NbP₆O₁₂ (space group R3̄, no. 148)
functional: r2SCAN+D3(BJ)
cell volume per atom: 14 Å³/atom

Mg₆SnSiNF (space group F4̄3m, no. 216), -2.4% uniaxial strain along [111]
functional: optB88-vdW
cell volume per atom: 17 Å³/atom

monteponite (CdO)
functional: SCAN
cell volume per atom: 13 Å³/atom
measured: volume = 12.94 Å³/atom (diffraction)

CsMg2Hg2As3 (space group Pmmm)
functional: r²SCAN
cell volume per atom: 27 Å³/atom

LiHg₂InSe₂S₂ (space group P4̄, no. 81), +2% biaxial strain in the (001) plane
functional: r²SCAN
cell volume per atom: 26 Å³/atom

Au2CdGeS4 (space group I-42m)
functional: HSE06
cell volume per atom: 23 Å³/atom

KAuCdS2 (space group P2/c), -0.5% uniaxial strain along [100]
functional: PET-OMat-S+D3(BJ) (machine-learned potential)
cell volume per atom: 25 Å³/atom

Xe (space group Fm3̄m, no. 225)
functional: rev-vdW-DF2
cell volume per atom: 60 Å³/atom

Ti₂MoCN₂ (space group I4mm, no. 107), at 8 GPa
functional: r²SCAN
cell volume per atom: 10 Å³/atom

rock-salt MgS (space group Fm3̄m, no. 225)
functional: PBEsol
cell volume per atom: 17 Å³/atom
measured: volume = 17.61 Å³/atom (diffraction)

Hg₆S₅Se (space group P31m, no. 157)
functional: Stillinger-Weber (force field)
cell volume per atom: 26 Å³/atom

CTe2 (space group Pnma)
functional: HSE06+D3
cell volume per atom: 38 Å³/atom